Relaxed structures from a DFT study of B on Si's site in ZrSiO4 (I41/amd)

They can include metastable forms and reference structures, such as a clean host or a free molecule. Learned potentials proposed many of the starting structures, and made any amorphous part.

A periodic cell (BO168Si41Zr42, charge +2, atomic moments summing to 0.9 μB), relaxed in r2SCAN with forces of up to 0.14 eV/Å left:
252
Lattice="-13.2452 0 5.988 -6.6226 -13.2452 0 3.3113 3.3113 14.9701" pbc="T T T"
O -4.546 -8.281 0.322
Si -3.312 -4.966 0.748
O -6.622 -12.342 1.29
O -6.621 -10.824 1.311
O -9.893 -12.805 1.82
O -3.327 -6.189 1.818
O -3.297 -3.744 1.819
Zr -3.322 -1.65 2.247
Si -6.622 -4.924 2.254
B -6.623 -11.578 2.629
O -7.821 -8.334 2.635
O -5.424 -8.334 2.636
O -1.199 -1.601 2.636
O -5.403 -1.648 2.676
O -12.004 -11.589 3.319
O -7.844 -4.953 3.315
O -5.4 -4.949 3.314
O -7.776 -11.589 3.38
O -5.471 -11.59 3.381
Zr -9.907 -11.588 3.743
Si -6.623 -8.303 3.744
Zr -9.934 -4.967 3.744
Zr -3.311 -4.965 3.742
Si -6.626 -1.655 3.746
O -9.921 -9.5 4.165
O -9.921 -7.065 4.161
O -3.327 -7.063 4.158
O -9.938 -2.875 4.173
O -3.296 -2.868 4.16
O -3.299 -0.433 4.166
O -13.25 -9.513 4.817
O -6.623 -9.496 4.839
O -13.251 -7.08 4.812
O -6.623 -7.059 4.785
O -6.627 -2.877 4.816
O -6.626 -0.438 4.82
O -0.001 -0.437 4.839
Zr -13.244 -11.6 5.25
Si -9.93 -8.28 5.24
Zr -13.247 -5.014 5.222
Zr -6.624 -4.967 5.241
Si -9.939 -1.654 5.242
Si -3.307 -1.653 5.24
Zr -6.624 -11.59 5.294
O -17.8 -11.586 5.64
O -15.356 -11.592 5.669
O -11.159 -11.59 5.665
O -8.723 -11.587 5.679
O -11.16 -4.975 5.665
O -8.717 -4.968 5.663
O -4.531 -4.962 5.66
O -2.093 -4.963 5.659
O -15.346 -8.287 6.319
O -11.155 -8.282 6.307
O -8.712 -8.276 6.315
O -4.534 -8.278 6.31
O -11.169 -1.654 6.311
O -8.724 -1.652 6.32
O -4.531 -1.655 6.307
O -2.089 -1.655 6.315
Si -16.589 -11.59 6.731
Si -9.946 -11.588 6.744
Zr -13.244 -8.302 6.738
Zr -6.624 -8.276 6.744
Si -9.938 -4.969 6.736
Si -3.312 -4.962 6.735
Zr -13.244 -1.795 6.746
Zr -6.622 -1.659 6.739
O -13.255 -10.38 7.166
O -6.62 -10.367 7.189
O -13.248 -6.21 7.155
O -6.618 -6.186 7.156
O -13.245 -3.783 7.164
O -6.621 -3.749 7.162
O -6.632 0.429 7.166
O 0.002 0.433 7.189
O -16.596 -10.373 7.807
O -9.943 -10.369 7.817
O -9.934 -6.187 7.81
O -3.311 -6.183 7.804
O -9.948 -3.744 7.805
O -3.312 -3.745 7.811
O -9.974 0.438 7.807
O -3.321 0.437 7.815
Si -13.262 -11.599 8.241
Zr -16.545 -8.283 8.233
Zr -9.934 -8.278 8.237
Zr -3.309 -8.278 8.218
Si -13.245 -5.012 8.242
Si -6.619 -4.969 8.235
Zr -9.922 -1.653 8.234
Zr -3.311 -1.652 8.236
Si 0 1.655 8.258
O -12.047 -1.602 8.624
O -14.467 -8.288 8.663
O -12.027 -8.283 8.658
O -7.842 -8.274 8.662
O -5.401 -8.274 8.66
O -7.844 -1.657 8.664
O -5.403 -1.659 8.658
O -1.22 -1.658 8.665
O -14.489 -11.594 9.305
O -12.041 -11.593 9.312
O -14.468 -4.984 9.301
O -12.024 -4.982 9.304
O -7.841 -4.967 9.304
O -5.401 -4.969 9.312
O -1.223 1.655 9.322
O 1.223 1.655 9.328
Zr -16.585 -11.591 9.729
Zr -9.942 -11.586 9.733
Si -13.244 -8.283 9.734
Si -6.621 -8.277 9.732
Zr -9.93 -4.968 9.728
Zr -3.311 -4.964 9.734
Si -6.62 -1.656 9.734
Si 0 -1.656 9.737
Si -13.245 -1.631 9.732
O -3.308 -7.053 10.136
O -9.95 -2.87 10.149
O -16.569 -9.501 10.152
O -9.935 -9.494 10.159
O -9.934 -7.055 10.158
O -3.313 -2.879 10.166
O -9.947 -0.435 10.153
O -3.314 -0.433 10.155
O -13.245 -9.499 10.808
O -6.621 -9.495 10.808
O -13.244 -7.058 10.802
O -6.621 -7.057 10.807
O -13.246 -2.874 10.774
O -6.617 -2.876 10.807
O -6.623 -0.437 10.806
O 0.005 -0.436 10.812
Si -16.561 -8.279 11.224
Si -9.936 -8.274 11.231
Si -3.308 -8.276 11.188
Zr -13.244 -4.968 11.229
Zr -6.622 -4.966 11.232
Si -9.94 -1.655 11.228
Si -3.313 -1.651 11.227
Zr -6.631 1.655 11.231
Zr -0.002 1.657 11.239
O -17.771 -11.594 11.666
O -15.338 -11.593 11.651
O -11.153 -4.963 11.652
O -8.712 -4.962 11.652
O -4.529 -4.989 11.678
O -2.092 -4.989 11.679
O -4.534 1.667 11.654
O -2.092 1.668 11.657
O 2.094 1.679 11.685
O -15.339 -8.277 12.292
O -11.153 -8.272 12.305
O -8.716 -8.273 12.305
O -4.518 -8.277 12.277
O -11.157 -1.656 12.303
O -8.716 -1.655 12.297
O -4.53 -1.643 12.303
O -2.094 -1.643 12.302
Zr -13.243 -8.278 12.727
Zr -6.638 -8.276 12.719
Si -9.932 -4.962 12.723
Si -3.311 -4.97 12.75
Zr -13.246 -1.657 12.733
Zr -6.626 -1.652 12.727
Zr -0.001 -1.656 12.727
Si -9.926 1.652 12.732
Si -3.314 1.677 12.723
O -13.25 -6.184 13.15
O -13.25 -3.746 13.145
O -13.252 -10.368 13.156
O -6.619 -10.364 13.158
O -6.619 -6.188 13.154
O -6.617 -3.745 13.154
O -6.627 0.437 13.155
O 0.002 0.438 13.158
O -16.552 -10.372 13.801
O -9.932 -10.354 13.801
O -9.929 -6.182 13.797
O -9.931 -3.744 13.796
O -3.31 -3.727 13.804
O -9.928 0.435 13.808
O -3.311 0.458 13.796
O -3.311 -6.166 13.879
Zr -3.308 -8.277 14.103
Zr -9.928 -8.268 14.23
Si -13.249 -4.965 14.222
Si -6.617 -4.966 14.223
Zr -9.933 -1.655 14.225
Zr -3.312 -1.608 14.203
Si -6.626 1.657 14.227
Si 0.005 1.659 14.227
O -14.462 -8.276 14.646
O -12.019 -8.275 14.649
O -5.374 -8.274 14.624
O -7.84 -1.658 14.648
O -1.223 -1.649 14.648
O -7.819 -8.274 14.653
O -12.024 -1.659 14.654
O -5.396 -1.649 14.65
O -14.467 -4.962 15.3
O -12.027 -4.963 15.292
O -7.832 -4.969 15.301
O -5.387 -4.967 15.292
O -7.842 1.654 15.307
O -5.403 1.659 15.297
O -1.211 1.665 15.303
O 1.235 1.657 15.294
Si -13.241 -8.277 15.718
Si -6.586 -8.276 15.714
Zr -9.936 -4.966 15.713
Zr -3.311 -4.829 15.725
Si -6.619 -1.654 15.72
Zr -9.932 1.654 15.73
Zr -3.314 1.678 15.719
O -16.554 -9.501 16.126
O -9.923 -9.49 16.148
O -9.924 -7.054 16.147
O -9.931 -2.878 16.142
O -3.31 -2.841 16.145
O -3.309 -0.413 16.138
O -9.933 -0.433 16.157
O -13.241 -9.496 16.794
O -13.242 -7.059 16.793
O -6.582 -7.06 16.791
O -13.25 -2.875 16.799
O -6.607 -2.879 16.789
O -6.628 -0.437 16.797
Si -9.915 -8.272 17.222
Zr -13.246 -4.967 17.218
Zr -6.634 -4.97 17.216
Si -9.933 -1.662 17.215
Zr -6.622 1.656 17.221
O -11.156 -4.977 17.638
O -8.714 -4.978 17.642
O -4.532 1.661 17.642
O -8.714 1.679 17.671
O -15.343 -8.278 18.265
O -11.139 -8.278 18.293
O -11.151 -1.669 18.291
O -8.715 -1.673 18.29
Zr -13.221 -8.278 18.706
Si -9.938 -4.988 18.709
Si -9.933 1.66 18.742
O -13.248 -6.191 19.141
O -13.248 -3.748 19.143
O -6.625 2.879 19.143
O -9.933 0.416 19.794
O -9.933 2.856 19.871
Si -13.25 -4.97 20.211
O -12.023 -1.66 20.636

A periodic cell (BO64Si15Zr16, charge +1), relaxed in r2SCAN with forces of up to 0.54 eV/Å left:
96
Lattice="6.6226 -6.6226 5.988 6.6226 6.6226 5.988 -6.6226 -6.6226 5.988" pbc="T T T"
O 1.198 -1.674 2.647
O -1.238 -1.758 2.687
Si -0.006 -1.66 3.747
Zr 3.296 1.676 3.722
O 3.309 -2.873 4.149
O 3.283 -0.43 4.169
O 0.024 -2.866 4.832
O 0.009 -0.412 4.783
Zr 0.009 -4.96 5.239
Si 3.31 -1.658 5.237
O 2.107 -4.949 5.642
O -4.559 -5.041 5.689
O -2.099 -4.968 5.657
O 4.566 -4.964 5.687
O 2.108 1.653 5.662
O 4.539 1.658 5.661
O 2.096 -1.659 6.326
O 4.54 -1.685 6.302
Si -3.316 -4.966 6.735
Si 3.316 -4.974 6.724
Si 3.331 1.646 6.739
Zr 6.643 -1.68 6.754
Zr 0.009 -1.644 6.761
Zr 6.593 4.859 6.79
O 6.624 2.837 7.148
O -0.005 -6.177 7.152
O 6.813 -3.791 7.191
O -0.001 -3.73 7.175
O 6.626 0.416 7.153
O -3.335 -6.176 7.823
O 3.244 -6.204 7.788
O 6.315 -6.026 7.835
O 3.297 -3.766 7.818
O -3.281 -3.731 7.789
O 3.324 0.427 7.808
O 3.311 2.862 7.812
Zr -3.313 -8.279 8.226
Zr 3.289 -8.304 8.23
Si -0.026 -4.961 8.225
B 6.882 -4.697 8.248
Zr 3.311 -1.66 8.235
Si 6.63 1.618 8.237
O 1.21 -8.279 8.647
O 5.414 -1.677 8.637
O -1.227 -8.267 8.652
O -1.204 -1.581 8.698
O 1.222 -1.601 8.713
O 7.859 -1.634 8.671
O 5.538 -5.2 8.828
O -1.231 -4.967 9.308
O 1.195 -4.971 9.309
O 7.823 -4.744 9.276
O 5.414 1.646 9.308
O 7.86 1.65 9.288
Si -0.006 -8.257 9.719
Zr 3.229 -4.995 9.671
Si 6.624 -1.659 9.725
Zr 3.32 1.638 9.735
Zr 9.946 1.662 9.701
Si 0.002 -1.592 9.795
O 3.331 -7.072 10.131
O 3.319 -2.899 10.149
O 9.97 -2.86 10.149
O 3.28 -9.517 10.172
O 3.32 -0.453 10.15
O 9.941 -0.414 10.159
O 0.001 -9.481 10.796
O 0.006 -7.054 10.801
O -0.01 -2.857 10.826
O 6.546 -2.897 10.775
O 6.624 -0.442 10.802
O -0.009 -0.402 10.949
Zr 0.001 -11.507 11.208
Si 3.323 -8.282 11.227
Zr -0.009 -4.983 11.222
Zr 6.698 -4.968 11.217
Si 3.295 -1.672 11.225
Si 9.935 -1.644 11.224
O 4.564 -4.974 11.515
O 2.112 -4.979 11.624
O 2.106 -8.252 12.301
O 4.554 -8.274 12.291
O 2.067 -1.652 12.3
O 8.701 -1.684 12.279
O 4.513 -1.646 12.301
O 11.146 -1.638 12.319
Si 3.37 -4.966 12.659
Zr 6.607 -1.65 12.71
O 6.646 -6.17 13.135
O 6.634 -3.744 13.129
O 3.36 -3.747 13.742
O 3.38 -6.174 13.755
Zr 3.329 -8.263 14.22
Si 6.637 -4.954 14.212
O 7.845 -4.957 15.301
O 5.422 -4.945 15.293

A periodic cell (BO64Si15Zr16, charge +2, net moment 1 μB), relaxed in HSE06 with forces of up to 0.53 eV/Å left:
96
Lattice="6.6226 -6.6226 5.988 6.6226 6.6226 5.988 -6.6226 -6.6226 5.988" pbc="T T T"
O -1.191 -1.594 2.618
O 1.192 -1.594 2.618
Si 0 -1.631 3.736
Zr 3.315 1.655 3.744
O 3.306 -2.874 4.158
O 3.307 -0.44 4.159
O 0 -2.874 4.783
O 0 -0.444 4.836
Zr 0 -4.967 5.246
Si 3.315 -1.658 5.237
O 4.551 1.655 5.646
O -4.595 -4.965 5.66
O -2.129 -4.967 5.652
O 2.13 -4.967 5.651
O 4.596 -4.966 5.66
O 2.115 1.655 5.675
O 2.106 -1.664 6.325
O 4.548 -1.66 6.303
Si -3.351 -4.967 6.726
Si 3.351 -4.967 6.726
Zr 0 -1.668 6.723
Zr 6.623 -1.491 6.733
Si 3.34 1.655 6.734
Zr 6.623 4.799 6.734
O 0.001 -6.183 7.135
O 0 -3.752 7.135
O 6.623 0.463 7.15
O 6.623 2.846 7.15
O 6.623 -5.612 7.299
O 6.623 -4.286 7.331
O -3.359 -6.178 7.811
O 3.36 -6.178 7.811
O -3.359 -3.756 7.811
O 3.359 -3.756 7.811
O 3.35 0.439 7.814
O 3.35 2.872 7.814
Zr -3.301 -8.275 8.232
Zr 3.301 -8.275 8.232
Si 0 -4.967 8.21
Zr 3.301 -1.66 8.232
Si 6.623 1.654 8.255
O 5.432 -1.718 8.606
O 7.814 -1.718 8.606
O -1.213 -8.302 8.667
O 1.214 -8.302 8.667
O -1.213 -1.633 8.668
O 1.214 -1.633 8.668
B 6.623 -4.953 8.754
O -1.217 -4.967 9.286
O 1.217 -4.967 9.286
O 5.41 1.655 9.313
O 7.835 1.655 9.313
O 5.461 -4.968 9.391
O 7.785 -4.968 9.391
Si 0 -8.294 9.741
Zr 3.308 -4.967 9.732
Si 6.623 -1.681 9.724
Si 0 -1.64 9.742
Zr 3.343 1.655 9.717
Zr 9.903 1.655 9.717
O 3.317 -9.497 10.146
O 3.316 -7.062 10.147
O 3.316 -2.872 10.147
O 9.93 -2.872 10.147
O 3.317 -0.437 10.146
O 9.929 -0.437 10.146
O 0 -7.052 10.795
O 0 -2.883 10.795
O 6.623 -2.869 10.823
O 6.623 -0.438 10.771
O 0 -9.486 10.877
O 0 -0.448 10.879
Zr 0 -11.589 10.992
Si 3.308 -8.28 11.225
Zr 0 -4.968 11.164
Si 3.308 -1.654 11.225
Si 9.938 -1.654 11.225
Zr 6.623 -4.969 11.299
O 2.073 -4.967 11.634
O 4.508 -4.968 11.664
O 2.075 -8.282 12.29
O 4.517 -8.287 12.314
O 2.075 -1.652 12.291
O 11.171 -1.652 12.291
O 4.517 -1.648 12.313
O 8.729 -1.648 12.313
Si 3.283 -4.967 12.723
Zr 6.623 -1.644 12.711
O 6.623 -6.193 13.133
O 6.623 -3.743 13.133
O 3.273 -6.184 13.802
O 3.273 -3.751 13.802
Zr 3.322 -8.282 14.22
Si 6.623 -4.968 14.168
O 5.409 -4.968 15.247
O 7.837 -4.968 15.247

A periodic cell (BO64Si15Zr16, charge +1), relaxed in HSE06 with forces of up to 0.27 eV/Å left:
96
Lattice="6.6226 -6.6226 5.988 6.6226 6.6226 5.988 -6.6226 -6.6226 5.988" pbc="T T T"
O -1.195 -1.613 2.623
O 1.196 -1.613 2.623
Si 0 -1.637 3.735
Zr 3.274 1.656 3.731
O 3.296 -2.868 4.156
O 3.304 -0.438 4.159
O 0 -2.876 4.785
O 0 -0.454 4.838
Zr 0.001 -4.967 5.246
Si 3.311 -1.655 5.237
O -4.544 -4.964 5.629
O 4.545 -4.962 5.63
O -2.108 -4.967 5.661
O 2.108 -4.967 5.661
O 2.11 1.655 5.666
O 4.544 1.656 5.651
O 2.103 -1.661 6.326
O 4.542 -1.655 6.303
Si -3.34 -4.966 6.727
Si 3.341 -4.966 6.728
Zr 0.001 -1.658 6.729
Zr 6.623 -1.53 6.737
Si 3.33 1.656 6.733
Zr 6.623 4.84 6.737
O 0 -6.187 7.146
O 0 -3.749 7.145
O 6.623 0.453 7.147
O 6.623 2.857 7.147
O 6.622 -5.713 7.266
O 6.626 -4.214 7.297
O -3.344 -6.18 7.809
O 3.345 -6.18 7.809
O -3.343 -3.753 7.81
O 3.343 -3.753 7.81
O 3.333 0.439 7.812
O 3.332 2.873 7.812
Zr -3.305 -8.273 8.233
Zr 3.305 -8.273 8.232
Si 0 -4.968 8.22
Zr 3.305 -1.66 8.233
Si 6.623 1.655 8.246
B 6.623 -4.951 8.609
O 5.427 -1.7 8.612
O 7.818 -1.701 8.611
O -1.215 -8.302 8.673
O 1.216 -8.302 8.674
O -1.215 -1.634 8.672
O 1.216 -1.634 8.673
O -1.221 -4.967 9.294
O 1.221 -4.967 9.294
O 5.407 1.656 9.305
O 7.839 1.656 9.305
O 5.476 -4.965 9.372
O 7.77 -4.968 9.373
Si 0 -8.297 9.745
Zr 3.349 -4.966 9.719
Si 6.623 -1.675 9.724
Si 0 -1.64 9.745
Zr 3.323 1.656 9.728
Zr 9.923 1.656 9.728
O 3.327 -9.491 10.144
O 3.32 -7.061 10.148
O 3.319 -2.872 10.148
O 9.926 -2.872 10.148
O 3.326 -0.442 10.145
O 9.92 -0.442 10.145
O 0 -7.06 10.804
O 0.001 -2.876 10.804
O 6.623 -2.858 10.826
O 6.623 -0.435 10.773
O 0 -9.485 10.881
O 0 -0.451 10.879
Zr 0 -11.591 11.123
Si 3.313 -8.277 11.225
Zr 0 -4.968 11.166
Zr 6.623 -4.968 11.247
Si 3.313 -1.656 11.226
Si 9.933 -1.656 11.225
O 2.079 -4.967 11.639
O 4.514 -4.967 11.654
O 2.081 -8.278 12.292
O 4.52 -8.284 12.314
O 2.081 -1.655 12.292
O 11.165 -1.655 12.292
O 4.52 -1.649 12.315
O 8.726 -1.649 12.314
Si 3.293 -4.967 12.721
Zr 6.623 -1.655 12.718
O 6.623 -6.191 13.141
O 6.623 -3.745 13.141
O 3.29 -6.184 13.8
O 3.291 -3.75 13.8
Zr 3.318 -8.283 14.221
Si 6.623 -4.968 14.193
O 5.416 -4.968 15.282
O 7.83 -4.969 15.282

A periodic cell (BO64Si15Zr16, net moment 1 μB), relaxed in HSE06:
96
Lattice="6.6226 -6.6226 5.988 6.6226 6.6226 5.988 -6.6226 -6.6226 5.988" pbc="T T T"
O -1.216 -1.676 2.663
O 1.218 -1.676 2.663
Si 0.001 -1.663 3.739
Zr 3.296 1.652 3.708
O 3.312 -2.877 4.16
O 3.301 -0.444 4.158
O 0 -2.874 4.82
O 0.001 -0.441 4.805
Zr 0.001 -4.971 5.238
Si 3.31 -1.661 5.238
O 2.088 1.652 5.609
O 4.518 1.652 5.646
O -4.529 -4.972 5.67
O -2.096 -4.971 5.656
O 2.098 -4.971 5.656
O 4.531 -4.972 5.671
O 2.094 -1.659 6.315
O 4.527 -1.669 6.317
Si -3.307 -4.971 6.736
Si 3.309 -4.971 6.736
Zr 0.001 -1.647 6.743
Si 3.295 1.652 6.711
Zr 6.623 -1.679 6.768
Zr 6.623 4.976 6.766
O 0.001 -6.19 7.162
O 0.001 -3.751 7.162
O 6.623 0.432 7.151
O 6.623 2.868 7.151
O 6.624 -6.105 7.283
O 6.623 -3.834 7.277
O -3.295 -6.188 7.812
O 3.296 -6.188 7.812
O -3.294 -3.753 7.812
O 3.296 -3.753 7.812
O 3.292 0.437 7.793
O 3.292 2.866 7.793
Zr -3.305 -8.287 8.232
Zr 3.306 -8.287 8.231
Si 0.001 -4.971 8.236
B 6.624 -4.963 8.229
Zr 3.307 -1.655 8.232
Si 6.623 1.65 8.228
O -1.214 -8.301 8.67
O 1.215 -8.301 8.671
O -1.214 -1.64 8.671
O 1.215 -1.64 8.671
O 5.406 -1.643 8.652
O 7.841 -1.643 8.652
O 5.488 -4.969 9.184
O 7.759 -4.968 9.184
O -1.217 -4.971 9.312
O 1.219 -4.971 9.313
O 5.404 1.652 9.302
O 7.843 1.652 9.302
Zr 3.327 -4.971 9.696
Si 6.623 -1.656 9.728
Zr 3.3 1.652 9.721
Zr 9.947 1.652 9.721
Si 0.001 -8.298 9.752
Si 0.001 -1.643 9.753
O 3.312 -9.5 10.148
O 3.323 -7.067 10.146
O 3.322 -2.875 10.147
O 9.925 -2.875 10.147
O 3.312 -0.441 10.148
O 9.935 -0.441 10.148
O 0.001 -7.076 10.817
O 0.001 -2.866 10.818
O 6.623 -2.878 10.793
O 6.623 -0.445 10.807
O 0.001 -9.506 10.853
O 0.001 -0.435 10.856
Zr 6.624 -4.971 11.149
Si 3.314 -8.284 11.226
Zr 0 -4.972 11.225
Si 3.313 -1.658 11.226
Si 9.933 -1.658 11.226
Zr 0.001 -11.591 11.303
O 2.106 -4.971 11.634
O 4.536 -4.971 11.597
O 2.097 -8.292 12.305
O 4.53 -8.282 12.304
O 4.53 -1.659 12.304
O 8.717 -1.659 12.303
O 2.097 -1.649 12.305
O 11.15 -1.649 12.305
Si 3.329 -4.971 12.699
Zr 6.623 -1.671 12.73
O 6.624 -6.185 13.137
O 6.624 -3.756 13.136
O 3.331 -6.185 13.781
O 3.331 -3.756 13.781
Zr 3.317 -8.277 14.22
Si 6.623 -4.971 14.22
O 5.409 -4.97 15.303
O 7.838 -4.97 15.303

A periodic cell (BO64Si15Zr16, charge -1), relaxed in HSE06 with forces of up to 0.16 eV/Å left:
96
Lattice="6.6226 -6.6226 5.988 6.6226 6.6226 5.988 -6.6226 -6.6226 5.988" pbc="T T T"
O -1.22 -1.668 2.675
O 1.22 -1.667 2.675
Si 0 -1.663 3.746
Zr 3.228 1.655 3.702
O 3.308 -2.874 4.162
O 3.301 -0.445 4.159
O 0 -2.88 4.82
O 0 -0.457 4.824
Zr 0 -4.968 5.238
Si 3.31 -1.657 5.24
O 2.081 1.655 5.621
O 4.513 1.655 5.648
O -4.51 -4.967 5.655
O -2.088 -4.968 5.66
O 2.089 -4.968 5.66
O 4.511 -4.966 5.655
O 2.094 -1.66 6.318
O 4.523 -1.668 6.32
Si -3.305 -4.968 6.734
Si 3.306 -4.967 6.734
Zr 0 -1.635 6.747
Si 3.296 1.655 6.712
Zr 6.623 -1.738 6.779
Zr 6.624 5.051 6.778
O 0.001 -6.187 7.167
O 0.001 -3.749 7.166
O 6.623 0.428 7.156
O 6.623 2.881 7.156
O 6.623 -6.115 7.253
O 6.624 -3.824 7.262
O -3.3 -6.188 7.805
O 3.301 -6.187 7.805
O -3.3 -3.747 7.805
O 3.3 -3.748 7.805
O 3.293 0.439 7.794
O 3.292 2.871 7.794
Zr -3.309 -8.282 8.233
Zr 3.309 -8.282 8.234
Si 0 -4.968 8.248
B 6.624 -4.96 8.233
Zr 3.308 -1.652 8.234
Si 6.623 1.655 8.221
O -1.217 -8.299 8.673
O 1.217 -8.298 8.673
O -1.216 -1.639 8.673
O 1.217 -1.639 8.673
O 5.402 -1.645 8.662
O 7.844 -1.644 8.663
O 5.477 -4.965 9.211
O 7.768 -4.966 9.21
O -1.227 -4.967 9.312
O 1.228 -4.967 9.312
O 5.403 1.655 9.3
O 7.843 1.655 9.301
Zr 3.396 -4.967 9.692
Si 6.623 -1.65 9.733
Zr 3.292 1.655 9.72
Zr 9.955 1.655 9.719
Si 0 -8.295 9.755
Si 0 -1.641 9.754
O 3.323 -7.067 10.148
O 3.323 -2.868 10.148
O 9.923 -2.867 10.147
O 3.315 -0.439 10.15
O 3.316 -9.497 10.15
O 9.931 -0.439 10.15
O 0 -9.509 10.848
O 0 -7.078 10.82
O 0 -2.858 10.82
O 6.623 -2.855 10.812
O 0 -0.426 10.844
O 6.623 -0.433 10.808
Zr 6.622 -4.968 11.088
Si 3.313 -8.28 11.228
Zr 0.001 -4.967 11.228
Si 3.313 -1.655 11.228
Si 9.933 -1.655 11.228
Zr 0 -11.591 11.368
O 2.11 -4.968 11.637
O 4.542 -4.968 11.611
O 2.1 -8.29 12.308
O 4.53 -8.283 12.306
O 4.529 -1.652 12.306
O 8.717 -1.652 12.306
O 2.1 -1.645 12.308
O 11.146 -1.645 12.308
Si 3.327 -4.968 12.701
Zr 6.623 -1.677 12.736
O 6.623 -6.187 13.144
O 6.623 -3.748 13.144
O 3.33 -6.184 13.783
O 3.33 -3.751 13.783
Zr 3.315 -8.275 14.221
Si 6.623 -4.968 14.222
O 5.404 -4.967 15.3
O 7.842 -4.967 15.3

A periodic cell (BO64Si15Zr16, net moment 1 μB), relaxed in HSE06 with forces of up to 0.26 eV/Å left:
96
Lattice="6.6226 -6.6226 5.988 6.6226 6.6226 5.988 -6.6226 -6.6226 5.988" pbc="T T T"
O -1.211 -1.681 2.648
O 1.212 -1.681 2.648
Si 0.001 -1.661 3.735
Zr 3.263 1.66 3.711
O 3.319 -2.881 4.163
O 3.293 -0.448 4.153
O 0 -2.872 4.816
O 0 -0.442 4.8
Zr 0.002 -4.963 5.247
Si 3.309 -1.659 5.239
O -2.108 -4.964 5.649
O 2.109 -4.964 5.65
O 4.52 1.65 5.647
O 2.086 1.656 5.617
O -4.551 -5 5.689
O 4.553 -5 5.691
O 2.091 -1.658 6.316
O 4.525 -1.666 6.316
Si -3.312 -4.969 6.737
Si 3.313 -4.969 6.738
Zr 0.002 -1.637 6.75
Si 3.299 1.653 6.711
Zr 6.622 4.869 6.747
Zr 6.622 -1.718 6.773
O 6.624 2.834 7.146
O 0 -6.181 7.155
O 6.624 -3.81 7.246
O 0 -3.742 7.162
O 6.624 0.409 7.153
O 6.624 -6.092 7.374
O -3.311 -6.185 7.813
O 3.312 -6.187 7.813
O -3.295 -3.748 7.805
O 3.296 -3.747 7.805
O 3.293 0.441 7.796
O 3.3 2.87 7.794
Zr -3.303 -8.284 8.233
Zr 3.304 -8.284 8.229
Si 0.001 -4.964 8.235
Zr 3.305 -1.653 8.231
Si 6.623 1.617 8.231
B 6.624 -4.821 8.313
O -1.216 -8.292 8.661
O 1.217 -8.292 8.661
O -1.213 -1.626 8.68
O 1.215 -1.626 8.681
O 5.403 -1.646 8.66
O 7.843 -1.646 8.66
O 5.476 -4.907 9.213
O 7.772 -4.907 9.212
O -1.221 -4.972 9.307
O 1.222 -4.972 9.308
O 5.404 1.646 9.303
O 7.843 1.646 9.302
Si 0.001 -8.285 9.737
Zr 3.362 -4.964 9.693
Si 6.623 -1.647 9.732
Zr 3.3 1.647 9.714
Zr 9.946 1.647 9.718
Si 0.001 -1.625 9.763
O 3.331 -7.071 10.142
O 3.314 -2.869 10.147
O 9.933 -2.869 10.147
O 3.312 -0.436 10.149
O 9.935 -0.436 10.149
O 3.305 -9.503 10.151
O 0.001 -9.502 10.824
O 0.001 -7.078 10.811
O 0.001 -2.87 10.814
O 6.623 -2.852 10.815
O 6.623 -0.429 10.806
O 0.001 -0.431 10.887
Zr 6.624 -4.961 11.132
Si 3.315 -8.282 11.227
Zr -0.001 -5 11.207
Si 3.309 -1.653 11.224
Si 9.938 -1.653 11.224
Zr 0 -11.547 11.261
O 2.104 -4.973 11.633
O 4.537 -4.967 11.604
O 2.099 -8.289 12.305
O 4.532 -8.281 12.305
O 4.522 -1.651 12.306
O 8.724 -1.65 12.305
O 2.089 -1.646 12.303
O 11.158 -1.646 12.303
Si 3.325 -4.97 12.698
Zr 6.625 -1.663 12.722
O 6.623 -6.184 13.132
O 6.623 -3.743 13.136
O 3.33 -6.181 13.785
O 3.323 -3.754 13.782
Zr 3.319 -8.275 14.222
Si 6.623 -4.965 14.206
O 5.411 -4.96 15.296
O 7.835 -4.96 15.297
